Calculated properties

- tetragonal W₅Si₁₀Bi₈ in P4/mmm: a learned potential, on a structure that the potential relaxed and DFT didn't volume by a learned potential, on a structure that it relaxed and DFT didn't 20.38 Å³ per atom, formation energy by a learned potential, on a structure that it relaxed and DFT didn't -0.080 eV per atom, energy above rivals by a learned potential, on a structure that it relaxed and DFT didn't 113 meV per atom
- Bi2Ti2O7 in P41212: a learned potential, on a structure that the potential relaxed and DFT didn't volume by a learned potential, on a structure that it relaxed and DFT didn't 12.71 Å³ per atom, formation energy by a learned potential, on a structure that it relaxed and DFT didn't -2.324 eV per atom, energy above rivals by a learned potential, on a structure that it relaxed and DFT didn't 35 meV per atom
- orthorhombic MgCuZn₂ in Cmcm: a learned potential, on a structure that the potential relaxed and DFT didn't volume by a learned potential, on a structure that it relaxed and DFT didn't 15.65 Å³ per atom, formation energy by a learned potential, on a structure that it relaxed and DFT didn't -0.077 eV per atom, energy above rivals by a learned potential, on a structure that it relaxed and DFT didn't 75 meV per atom
- rhombohedral Nb₅C₄O in R3̄m: a learned potential, on a structure that the potential relaxed and DFT didn't volume by a learned potential, on a structure that it relaxed and DFT didn't 11.10 Å³ per atom, formation energy by a learned potential, on a structure that it relaxed and DFT didn't -0.930 eV per atom, energy above rivals by a learned potential, on a structure that it relaxed and DFT didn't 97 meV per atom
- rhombohedral Li₅Si₂B₁₂ in R3̄m: a learned potential, on a structure that the potential relaxed and DFT didn't volume by a learned potential, on a structure that it relaxed and DFT didn't 11.85 Å³ per atom, formation energy by a learned potential, on a structure that it relaxed and DFT didn't -0.096 eV per atom, energy above rivals by a learned potential, on a structure that it relaxed and DFT didn't 144 meV per atom
- MoZn in Cmme: a learned potential, on a structure that the potential relaxed and DFT didn't volume by a learned potential, on a structure that it relaxed and DFT didn't 14.98 Å³ per atom, formation energy by a learned potential, on a structure that it relaxed and DFT didn't 0.082 eV per atom, energy above rivals by a learned potential, on a structure that it relaxed and DFT didn't 121 meV per atom
- rhombohedral PbZr₄S₇ in R3̄m: a learned potential, on a structure that the potential relaxed and DFT didn't volume by a learned potential, on a structure that it relaxed and DFT didn't 22.17 Å³ per atom, formation energy by a learned potential, on a structure that it relaxed and DFT didn't -1.573 eV per atom, energy above rivals by a learned potential, on a structure that it relaxed and DFT didn't 70 meV per atom
- MgGa2As2Te2S2 in R-3m: a learned potential, on a structure that the potential relaxed and DFT didn't volume by a learned potential, on a structure that it relaxed and DFT didn't 24.86 Å³ per atom, formation energy by a learned potential, on a structure that it relaxed and DFT didn't -0.659 eV per atom, energy above rivals by a learned potential, on a structure that it relaxed and DFT didn't 47 meV per atom
- orthorhombic MnCoGa₂ in Pnma: a learned potential, on a structure that the potential relaxed and DFT didn't volume by a learned potential, on a structure that it relaxed and DFT didn't 14.60 Å³ per atom, formation energy by a learned potential, on a structure that it relaxed and DFT didn't -0.185 eV per atom, energy above rivals by a learned potential, on a structure that it relaxed and DFT didn't 84 meV per atom; vs experiment: MnCoGa2 (Fm-3m): volume 12.47 Å³/atom (diffraction)
- LiPt2Cu2 in P63/mmc: a learned potential, on a structure that the potential relaxed and DFT didn't volume by a learned potential, on a structure that it relaxed and DFT didn't 13.14 Å³ per atom, formation energy by a learned potential, on a structure that it relaxed and DFT didn't -0.264 eV per atom, energy above rivals by a learned potential, on a structure that it relaxed and DFT didn't 50 meV per atom
- orthorhombic Ca₄NiGe in Cmce: a learned potential, on a structure that the potential relaxed and DFT didn't volume by a learned potential, on a structure that it relaxed and DFT didn't 28.35 Å³ per atom, formation energy by a learned potential, on a structure that it relaxed and DFT didn't -0.268 eV per atom, energy above rivals by a learned potential, on a structure that it relaxed and DFT didn't 95 meV per atom
- cubic Bi₃W₃O₁₁ in Pn3̄: a learned potential, on a structure that the potential relaxed and DFT didn't volume by a learned potential, on a structure that it relaxed and DFT didn't 12.20 Å³ per atom, formation energy by a learned potential, on a structure that it relaxed and DFT didn't -1.710 eV per atom, energy above rivals by a learned potential, on a structure that it relaxed and DFT didn't 125 meV per atom
- orthorhombic AgZn₂BO₄ in Pbca: a learned potential, on a structure that the potential relaxed and DFT didn't volume by a learned potential, on a structure that it relaxed and DFT didn't 13.23 Å³ per atom, formation energy by a learned potential, on a structure that it relaxed and DFT didn't -1.707 eV per atom, energy above rivals by a learned potential, on a structure that it relaxed and DFT didn't 94 meV per atom
- rhombohedral Bi₂SF₄ in R3̄m: a learned potential, on a structure that the potential relaxed and DFT didn't volume by a learned potential, on a structure that it relaxed and DFT didn't 17.83 Å³ per atom, formation energy by a learned potential, on a structure that it relaxed and DFT didn't -1.676 eV per atom, energy above rivals by a learned potential, on a structure that it relaxed and DFT didn't 207 meV per atom
- orthorhombic RbK₄Li₂Te₂ in Pnma: a learned potential, on a structure that the potential relaxed and DFT didn't volume by a learned potential, on a structure that it relaxed and DFT didn't 42.77 Å³ per atom, formation energy by a learned potential, on a structure that it relaxed and DFT didn't -0.798 eV per atom, energy above rivals by a learned potential, on a structure that it relaxed and DFT didn't 40 meV per atom
- rhombohedral Ta₃PbC₂ in R3m: a learned potential, on a structure that the potential relaxed and DFT didn't volume by a learned potential, on a structure that it relaxed and DFT didn't 14.19 Å³ per atom, formation energy by a learned potential, on a structure that it relaxed and DFT didn't -0.416 eV per atom, energy above rivals by a learned potential, on a structure that it relaxed and DFT didn't 200 meV per atom
- hexagonal CaOs₂Be₃ in P6/mmm: a learned potential, on a structure that the potential relaxed and DFT didn't volume by a learned potential, on a structure that it relaxed and DFT didn't 13.63 Å³ per atom, formation energy by a learned potential, on a structure that it relaxed and DFT didn't 0.011 eV per atom, energy above rivals by a learned potential, on a structure that it relaxed and DFT didn't 245 meV per atom
- rhombohedral La₄As₃ in R3̄m: a learned potential, on a structure that the potential relaxed and DFT didn't volume by a learned potential, on a structure that it relaxed and DFT didn't 31.73 Å³ per atom, formation energy by a learned potential, on a structure that it relaxed and DFT didn't -1.446 eV per atom, energy above rivals by a learned potential, on a structure that it relaxed and DFT didn't 62 meV per atom
- orthorhombic CsPt₃Ge in Cmcm: a learned potential, on a structure that the potential relaxed and DFT didn't volume by a learned potential, on a structure that it relaxed and DFT didn't 28.83 Å³ per atom, formation energy by a learned potential, on a structure that it relaxed and DFT didn't -0.048 eV per atom, energy above rivals by a learned potential, on a structure that it relaxed and DFT didn't 208 meV per atom
- Li3Ga in Cmcm: a learned potential, on a structure that the potential relaxed and DFT didn't volume by a learned potential, on a structure that it relaxed and DFT didn't 15.73 Å³ per atom, formation energy by a learned potential, on a structure that it relaxed and DFT didn't -0.208 eV per atom, energy above rivals by a learned potential, on a structure that it relaxed and DFT didn't 18 meV per atom
- Ca5Si3C3 in R-3: a learned potential, on a structure that the potential relaxed and DFT didn't volume by a learned potential, on a structure that it relaxed and DFT didn't 23.44 Å³ per atom, formation energy by a learned potential, on a structure that it relaxed and DFT didn't 0.077 eV per atom, energy above rivals by a learned potential, on a structure that it relaxed and DFT didn't 478 meV per atom
- Mg4Ti2Ta3N9 in R-3m: a learned potential, on a structure that the potential relaxed and DFT didn't volume by a learned potential, on a structure that it relaxed and DFT didn't 10.06 Å³ per atom, formation energy by a learned potential, on a structure that it relaxed and DFT didn't -1.334 eV per atom, energy above rivals by a learned potential, on a structure that it relaxed and DFT didn't 49 meV per atom
- cubic NaPd₃B in Pm3̄m: a learned potential, on a structure that the potential relaxed and DFT didn't volume by a learned potential, on a structure that it relaxed and DFT didn't 14.39 Å³ per atom, formation energy by a learned potential, on a structure that it relaxed and DFT didn't -0.245 eV per atom, energy above rivals by a learned potential, on a structure that it relaxed and DFT didn't 48 meV per atom
- monoclinic Ba₃GaON₂H in P2₁/m: a learned potential, on a structure that the potential relaxed and DFT didn't volume by a learned potential, on a structure that it relaxed and DFT didn't 19.21 Å³ per atom, formation energy by a learned potential, on a structure that it relaxed and DFT didn't -1.152 eV per atom, energy above rivals by a learned potential, on a structure that it relaxed and DFT didn't 74 meV per atom
- cubic Cu₁₂Al₄Si₃ in I4̄3d: a learned potential, on a structure that the potential relaxed and DFT didn't volume by a learned potential, on a structure that it relaxed and DFT didn't 12.53 Å³ per atom, formation energy by a learned potential, on a structure that it relaxed and DFT didn't -0.044 eV per atom, energy above rivals by a learned potential, on a structure that it relaxed and DFT didn't 111 meV per atom
- hexagonal Li₂Ru₁₅Cu₃ in P6̄m2: a learned potential, on a structure that the potential relaxed and DFT didn't volume by a learned potential, on a structure that it relaxed and DFT didn't 13.33 Å³ per atom, formation energy by a learned potential, on a structure that it relaxed and DFT didn't 0.049 eV per atom, energy above rivals by a learned potential, on a structure that it relaxed and DFT didn't 51 meV per atom
- rhombohedral Hf₆MoN₇ in R3̄: a learned potential, on a structure that the potential relaxed and DFT didn't volume by a learned potential, on a structure that it relaxed and DFT didn't 11.34 Å³ per atom, formation energy by a learned potential, on a structure that it relaxed and DFT didn't -1.671 eV per atom, energy above rivals by a learned potential, on a structure that it relaxed and DFT didn't 46 meV per atom
- tetragonal MgIr₂Sn₂ in P4̄c2: a learned potential, on a structure that the potential relaxed and DFT didn't volume by a learned potential, on a structure that it relaxed and DFT didn't 18.23 Å³ per atom, formation energy by a learned potential, on a structure that it relaxed and DFT didn't -0.253 eV per atom, energy above rivals by a learned potential, on a structure that it relaxed and DFT didn't 118 meV per atom
- hexagonal Sr₂CuSiS in P6₃/mmc: a learned potential, on a structure that the potential relaxed and DFT didn't volume by a learned potential, on a structure that it relaxed and DFT didn't 24.17 Å³ per atom, formation energy by a learned potential, on a structure that it relaxed and DFT didn't -1.167 eV per atom, energy above rivals by a learned potential, on a structure that it relaxed and DFT didn't 43 meV per atom
- orthorhombic BaCuSbTe in Pnma: a learned potential, on a structure that the potential relaxed and DFT didn't volume by a learned potential, on a structure that it relaxed and DFT didn't 28.41 Å³ per atom, formation energy by a learned potential, on a structure that it relaxed and DFT didn't -0.914 eV per atom, energy above rivals by a learned potential, on a structure that it relaxed and DFT didn't 152 meV per atom
- cubic Ti₃Ni₂Ga in Fd3̄m: a learned potential, on a structure that the potential relaxed and DFT didn't volume by a learned potential, on a structure that it relaxed and DFT didn't 14.31 Å³ per atom, formation energy by a learned potential, on a structure that it relaxed and DFT didn't -0.409 eV per atom, energy above rivals by a learned potential, on a structure that it relaxed and DFT didn't 3 meV per atom
- GdScWO6 in P21/c: a learned potential, on a structure that the potential relaxed and DFT didn't volume by a learned potential, on a structure that it relaxed and DFT didn't 12.20 Å³ per atom, formation energy by a learned potential, on a structure that it relaxed and DFT didn't -3.198 eV per atom, energy above rivals by a learned potential, on a structure that it relaxed and DFT didn't 56 meV per atom